crystal, symmetry, system, functional, remark, result, observed
NbTi3C4, #215, uniaxial [110] strain of +1%, DFT (r2SCAN), -, calculated band-gap energy 0.00 eV, -
Co2Li9Ca, #191, -, DFT (PBE), -, average DOS within approximately ±0.4 eV of the Fermi level 0.706 states/eV per atom; degree of spin polarisation around EF -38.33 %; largest atomic spin magnetic moment 1.332 μB, -
AlNbO4, Pbcn, -, DFT (LDA), -, calculated band-gap energy 2.68 eV, -
Mn2PdAu, Fm-3m, -, r2SCAN+rVV10, not the ground state, average DOS within approximately ±0.2 eV of the Fermi level 0.405 states/eV per atom; average Fermi velocity 9.046 10⁵ m/s; degree of spin polarisation around EF -28.20 %; largest atomic spin magnetic moment 4.157 μB, -
CaIn2Si2O8, P-3c1, -, MACE-MPA-0 (machine-learned potential), -, c44 23.02 GPa, -
GaB5N6, #189, under biaxial strain of -2.4% in the (11-20) plane, DFT (LDA), doubtful, average electron effective mass 0.92 m0, -
ordered In0.5Ga0.5Se, #187, -, PET-OMAD-S+D3(BJ) (machine-learned potential), -, formation energy -0.45 eV atom⁻¹, -
Li2HfWO6, R3, +3.6% uniaxial strain along [0001], SevenNet-0 (machine-learned potential), -, V/N 11.2 A^3/atom, -
L12 MnNi3, -, under biaxial strain of +0.5% in the (111) plane, MEAM (force field), -, strain energy 0.563 meV/atom; average in-plane stress (σxx + σyy)/2 (tensile > 0) 1.579 GPa, -
Sr2BiTaO6, P4/mmm, -, DFT (PBE), -, average DOS within approximately ±0.2 eV of the Fermi level 0.101 states/eV per atom, -
Pd2Si, #225, under biaxial strain of +0.5% in the (001) plane, DFT (PBE), -, lowest zone-centre optic mode frequency (negative when imaginary) 177.6 cm^-1, -
Sn4Ni3Au, #12, -, MACE-MPA-0 (machine-learned potential), -, lowest zone-centre optic mode frequency (negative when imaginary) 61.44 cm^-1, -
ordered Sc0.75In0.25N, #12, -, DFT (PBE), -, average electron effective mass 0.48 m0, -
delta-AuSn, P63/mmc, at 1 GPa, DFT (PBEsol), -, V/N 22.3 A^3/atom, AuSn (P63/mmc) at ambient pressure: volume = 22.35 Å³/atom (diffraction)
Ga3AlN4, Pm, -, PBE0@PBE, -, calculated band-gap energy 4.13 eV, "Al0.25Ga0.75N (alloy, amorphous): optical gap = 4.1 eV (film, from transmission cutoff near 300 nm, UV-visible transmission)"
CdSc6B2Sb, #123, -, PET-OMAD-S (machine-learned potential), -, Hill-averaged shear modulus GH 55.63 GPa; Young's modulus (Voigt–Reuss–Hill average) 134.9 GPa; c11 178.4 GPa; c12 29.09 GPa; c13 28.00 GPa; c33 176.5 GPa, -
Ga5InP3As3, #6, uniaxial [100] strain of -3%, GFN1-xTB (tight binding), -, V/N 23.1 A^3/atom, -
ZnCaO2, #65, -, DFT (PBEsol), -, ε(0) 8.1, -
AlGaLa2Se6, #123, -, MACE-MPA-0 (machine-learned potential), -, lowest zone-centre optic mode frequency (negative when imaginary) -89.09 cm^-1, -
Al2InScN4, #82, -, DFT (PBEsol), -, formation energy -1.15 eV atom⁻¹, -
InAlN2, R3m, -, DFT (PBEsol), doubtful, ε(0) 11.2, -
MgKCO3F, #187, -, DFT (r2SCAN), -, V/N 12.4 A^3/atom, -
ordered Ge0.5Si0.5O2, #20, -, SevenNet-l3i5+D3(BJ) (machine-learned potential), -, V/N 14.1 A^3/atom, -
InAg, #187, -, DFT (PBEsol), -, calculated density 9.285 g/cm3; mean distance to the closest neighbouring atom 2.925 Å; unit cell dimension a 3.177 Å; c 4.557 Å; avg. NN distance at the In site (12 neighbors) 3.051 Å, -